First-principles data

| Formula | Symmetry | Case | Functional | Result | experiment |
|---|---|---|---|---|---|
| gallium antimonide | No. 119 | - | DFT-PBE | lattice constant a 5.547 Å; lattice constant c 3.138 Å | - |
| Sn2SSe | R-3m | - | DFT-PBE | formation energy -0.43 eV per atom | - |
| Hf1 O4 Sr2(010) slab | No. 55 | 5.2 Å film | PBE0@PBE | ionization potential 5.69 eV | - |
| Sb4Se3Te3 | C2/m | - | PET-OMAD-S+D3(BJ) (machine-learned potential) | lowest optical phonon at the zone centre (negative if imaginary) 39.13 cm⁻¹ | - |
| SiAl7 | P4/mmm | neutral Al-on-Si antisite, 32-atom cell | DFT-PBEsol | density of states within about 0.4 eV of the Fermi level 0.369 states/eV per atom | - |
| orthorhombic barium bromide(001) slab | - | 9.9 Å film | PBE0@PBE | calculated smallest direct gap 6.485 eV | - |
| α-magnesium bismuthide | No. 164 | - | MACE-MPA-0+D3(BJ) (machine-learned potential) | formation energy -0.19 eV per atom | formation enthalpy = -36.5 kcal/mol |
| body-centered cubic tantalum | - | - | PET-OMAD-S (machine-learned potential) | volume 17.7 Å³ per atom | volume = 18.06 Å³/atom (diffraction) |
| As1 Ga2 N1 | No. 156 | Se_As (site 1 of 2), 1 in 8 | DFT-PBE | lattice constant a 3.665 Å; lattice constant c 12.10 Å; mean distance from the doped site to its 4 nearest neighbours 2.496 Å | - |
| 1T-cobalt ditelluride | - | atomically thin sheet, 1 layer | rev-vdW-DF2 | mean distance to the nearest neighbour 2.543 Å; height between the outermost atoms 2.938 Å; lattice constant a 3.596 Å | - |
| ordered Sn0.75Ge0.25SSe | No. 156 | - | DFT (LDA) | hole mass (harmonic mean over directions) 0.796 m_e | - |
| ordered Mg0.75Zn0.25SiO3 | No. 5 | - | DFT-PBEsol | formation energy -2.69 eV per atom | - |